HSE06 run on tetragonal Cu2SrO4 in I41/a, no. 88 finished: onset of strong absorption (10 per μm) = 2.530 eV, reflectance at 589 nm = 24.52 %, refractive index at 589 nm = 2.962, extinction coefficient at 589 nm = 0.001, refractive index at 193 nm = 1.253, extinction coefficient at 193 nm = 0.707
AK13 run on ilmenite-type ZnGeO3 finished: computed smallest direct gap = 3.665 eV
PBEsol+D3 run on orthorhombic HgCaBaP2 in Cmc21, no. 36 finished: hole mass (harmonic mean over directions) = 0.220 m_e
r²SCAN run on BaAlCuS3 in Cmcm finished: electron effective mass = 0.36 electron masses
HSEsol run on MnCl3 in R-3 finished: largest spin moment on one atom = 3.898 μB
SOGGA run on monoclinic Ni2Pt3Ti5Ge5 in C2, no. 5, at 15 GPa finished: volume = 15 Å³ per atom
MEAM (force field) run on B2 NiTi in Pm-3m, at 8 GPa finished: volume = 13 Å³ per atom; vs lab value: NiTi (P21/m) at ambient pressure: volume 13.64 Å³/atom (diffraction)
HSE06 run on trigonal CeLi3Sb2 in P-3m1, no. 164, +2.4% shear strain between [11-20] and [1-100] finished: computed band gap = 0.2 eV
GGA-PBEsol run on monoclinic FeCrSr4O6 in C2/m, no. 12, +0.8% uniaxial strain along [001] (remark: doubtful) finished: energy relative to the unstrained cell = 0.302 meV/atom, uniaxial stress, positive in tension = 1.037 GPa
r²SCAN run on monoclinic LaCa2AsO6 in P21/c, no. 14 finished: volume = 13 Å³ per atom
GGA-PBEsol run on monoclinic In6Sn6P2N in C2/m, no. 12 finished: formation energy = 0.1 eV per atom
AK13 run on orthorhombic Mg2BeSeTe2 in Imm2, no. 44 finished: computed smallest direct gap = 3.218 eV